NaInO2 (sodium indate) (R-3m) was studied in HSE06, where its calculated least direct gap equals 3.67 eV and its calculated band gap with spin-orbit coupling equals 3.59 eV. As measured, it has an optical gap of 3.85 eV (from a Tauc plot, at an unstated temperature, by diffuse reflectance, on a powder) and a band gap of 3.9 eV (powder).
Cu1 Pd1 Zn3 (Pnma) was studied in r2SCAN, where its bulk modulus equals 136 GPa.
Within r2SCAN+rVV10, CdC6O4N2H2 (P21/c) is found to have an energy of formation of -0.5 eV per atom.
Within r2SCAN, the (100) surface of TiCo4Ga3 (I4/mmm) (remark: on (100), with the saddle 0.46 eV below the gas) is found to have a barrier to splitting gaseous H2O in r2SCAN of 0.00 eV.
Within r2SCAN, a Ba3 Ga1 Zn2(100) slab (C2/c) is found to have a surface energy of 0.5 J/m².
The (11-20) surface plane of moissanite-6H (carborundum) (atoms: as cut) was studied in HSE06, as a correction to r2SCAN+rVV10, where its ionisation energy by HSE06 equals 6.23 eV and its electron affinity by HSE06 equals 3.32 eV. Experiment gives SiC (6H, P63mc) an electron affinity of 3.8 eV. Experiment gives SiC (cubic, F-43m) an ionisation energy of 7 eV (photoemission threshold).
Within r2SCAN, Ag1 Al2 Na1 Se4 (I-4) is found to have an energy of formation of -1.0 eV per atom.
Within r2SCAN+U, a neutral vacancy on the vanadium sublattice in Fe4 Mg3 O24 V6 (P-1) (V-rich growth conditions) is found to have a defect formation energy of 11.2 eV.